Calculated properties

rVV10 predicts that Ge2Ga2Se5 in P-3m1 has a formation energy from the elements of -0.33 eV/atom.
PET-OMAD-S (machine-learned potential) gives NbWMo2Si8 in No. 119 a lowest Γ-point phonon frequency excluding acoustic modes (imaginary reported as negative) of 149.9 cm⁻¹.
r²SCAN+rVV10 predicts that YSc2GaN4 in I4/mmm has a calculated direct gap E_g,dir of 0.875 eV.
PBEsol gives Pd2Co3 in No. 166 ((001)-plane biaxial strain: +1.6%) an electronic density of states near the Fermi level (within about 0.2 eV) of 1.025 states/eV per atom, a DOS spin polarization near E_F of -70.68 %, a maximum local spin moment of 1.904 Bohr magnetons and an average in-plane normal stress (+ tensile, − compressive) of 6.384 GPa.
PBE+D3(BJ) gives alpha-SnO in No. 129 (under biaxial strain of -2.25% in the (001) plane, other dimensions fixed) (remark: without LO-TO splitting) a highest phonon wavenumber at q = 0 (without LO–TO splitting) of 490 cm⁻¹.
r2SCAN gives In5GaAs5Sb in P3m1 (remark: without LO-TO splitting) a highest phonon wavenumber at q = 0 (without LO–TO splitting) of 241 cm⁻¹.
PBE gives CdPtF6 in No. 148 a V/N of 15.0 Å³ per atom. As measured, it has a volume of 13.82 Å³/atom (diffraction).
r2SCAN gives Ni3CdGe4Se8 in Pm an electronic density of states near the Fermi level (within about 0.4 eV) of 0.523 states/eV per atom.